Q: What does r2SCAN meta-GGA give for an atomically thin sheet of ordered Hf$_{0.5}$Zr$_{0.5}$O$_2$?
A: The avg. NN distance r$_{NN}$ is 2.093 Å, the thickness d from the bottommost to the topmost atom is 1.910 Å, the a-axis lattice constant is 3.244 Å, the unit cell dimension b is 5.619 Å and the average distance from the O site to its 3 nearest neighbors is 2.102 Å.

Q: What does PET-OMAD-S+D3(BJ) (machine-learned potential) give for LiScS2 (R-3m) (-3% biaxial strain in the (0001) plane, other dimensions held)?
A: The strain energy is 17.28 meV atom⁻¹ and the ⟨σ$_∥$⟩ (tension positive) is -5.997 GPa.

In the lab, LaTe (Fm-3m) shows a formation enthalpy of -279.2 kJ/mol (298 K, Knudsen effusion mass spectrometry).
Task: estimate the DFT-LDA result for rocksalt lanthanum monotelluride.
Answer: enthalpy of formation -1.63 eV atom⁻¹

In experiments on unstrained FeOCl (Pmmn), the density is 3.606 g/cm³ (single crystal, X-ray density).
Task: estimate the rev-vdW-DF2 result for iron(III) oxychloride (FeOCl) (P2/c) (-0.5% [100] uniaxial strain).
Answer: a-axis lattice constant 3.334 Å, unit cell dimension b 7.812 Å, c 4.906 Å, ρ 3.736 g cm⁻³, avg. NN distance r$_{NN}$ 2.055 Å and shortest center-to-vertex distance in the Cl coordination polyhedron 2.345 Å

Task: estimate the DFT (PBEsol) result for tetragonal erbium niobate (No. 119) (under biaxial strain of +1% in the (001) plane).
Answer: V/N 14.5 Å^3/atom

Task: estimate the DFT (PBEsol) result for ordered In$_{0.5}$Al$_{0.5}$P$_{0.75}$Sb$_{0.25}$ (Amm2).
Answer: ρ 4.167 g cm⁻³, avg. NN distance r$_{NN}$ 2.468 Å, a-axis lattice constant 4.104 Å, unit cell dimension b 8.299 Å, c 11.66 Å and average distance from the Al site to its 4 nearest neighbors 2.459 Å

Task: estimate the r²SCAN+D3(BJ) result for Hf2PtSe4Te2 (P3m1).
Answer: ρ 8.169 g cm⁻³, avg. NN distance r$_{NN}$ 2.682 Å, a-axis lattice constant 3.782 Å, c 18.43 Å and average distance from the Pt site to its 6 nearest neighbors 2.525 Å

Task: estimate the r2SCAN meta-GGA result for MoVS$_4$ (P$\bar{6}$m2).
Answer: density of states within about 0.2 eV of the Fermi energy 0.137 states/eV per atom, near-E$_F$ spin polarization -53.14 % and largest on-site spin moment 0.917 μB

Task: estimate the DFT (PBEsol) result for ordered Mg$_{0.5}$Zn$_{0.5}$O (P3m1).
Answer: lowest zone-center optical phonon frequency (negative if imaginary) 130.8 cm-1 and direction-averaged optical dielectric constant 3.806

Task: estimate the DFT (PBEsol) result for ordered Cd$_{1.5}$Zn$_{1.5}$CTe (Cmm2) ((001) in-plane biaxial strain of +3.6%).
Answer: computed VBM–CBM gap 0.00 eV

Task: estimate the PBEsol+D3(BJ) result for an atomically thin sheet of ordered Sn$_{0.5}$Ge$_{0.5}$Bi$_2$Te$_4$ (remark: doubtful).
Answer: E$_{vac}$ − E$_{VBM}$ 5.17 eV

Q: What does MACE-MPA-0 (machine-learned potential) give for FeZnSSe (Cm) (remark: doubtful)?
A: The enthalpy of formation is -0.40 eV atom⁻¹.

In the lab, unstrained KLuS2 (R-3m) shows a volume of 24.61 Å³/atom (301 K, diffraction).
Q: What does PET-OMat-S+D3(BJ) (machine-learned potential) give for potassium lutetium sulfide (KLuS$_2$) (R$\bar{3}$m) ((10$\bar{1}$0) in-plane biaxial strain of -3%)?
A: The V/N is 23.0 Å^3/atom.

Q: What does DFT (PBEsol) give for ZrTiSi2 (P21/m) (+3% biaxial strain in the (100) plane, other dimensions held)?
A: The density of states within about 0.2 eV of the Fermi energy is 0.304 states/eV per atom, the strain energy is 29.94 meV atom⁻¹ and the ⟨σ$_∥$⟩ (tension positive) is 9.371 GPa.

Q: What does PBE0 give for GaB$_3$N$_2$P$_2$ (Imm2)?
A: The computed lowest direct band-gap energy E$_{dir}$ is 3.319 eV.

Q: What does DFT (PBEsol) give for Cs$_2$KInI$_6$ (Fm$\bar{3}$m) ((001) in-plane biaxial strain of -1.2%)?
A: The CBM effective mass is 0.31 m_0.

Q: What does rev-vdW-DF2 give for InB$_3$N$_4$ (Imm2) (under 3 GPa)?
A: The density of states within about 0.2 eV of the Fermi energy is 0.062 states/eV per atom.

Task: estimate the DFT (PBEsol) result for Ge$_2$C (Imma).
Answer: V/N 15.0 Å^3/atom

Task: estimate the WC result for fcc gold.
Answer: density of states within about 0.2 eV of the Fermi energy 0.298 states/eV per atom and mean Fermi velocity ⟨v$_F$⟩ 13.02 10⁵ m/s

As measured, MoSSe (P3m1) has an optical gap of 1.78 eV (film, 1 layer, 0 K, photoluminescence of the neutral exciton).
Task: estimate the DFT-LDA result for MoSSe (P3m1).
Answer: computed VBM–CBM gap 0.44 eV

Q: What does DFT (PBEsol) give for Ta$_2$NbPSe$_{10}$ (Pmm2)?
A: The ρ is 6.023 g cm⁻³, the avg. NN distance r$_{NN}$ is 2.422 Å, the a-axis lattice constant is 4.759 Å, the unit cell dimension b is 9.124 Å, the c is 8.098 Å and the average first-shell bond length around the Se site is 2.493 Å.

Task: estimate the r²SCAN+rVV10 result for SnZnO2 (P4mm) (at 1.5 GPa).
Answer: harmonic mean of the directional hole effective masses 0.865 m_0

Task: estimate the WC result for an atomically thin sheet of tungsten(IV) sulfide (WS$_2$) (both in-plane lattice constants changed by +2%).
Answer: CBM depth below vacuum 4.17 eV

Task: estimate the DFT (PBE) result for ordered Sc$_{0.5}$In$_{0.5}$N (P3m1).
Answer: arithmetic mean of the Voigt and Reuss shear moduli 46.65 GPa, aggregate Young's modulus Y (VRH) 124.5 GPa, stiffness matrix element C11 207.0 GPa, stiffness matrix element C12 106.9 GPa and stiffness matrix element C13 90.23 GPa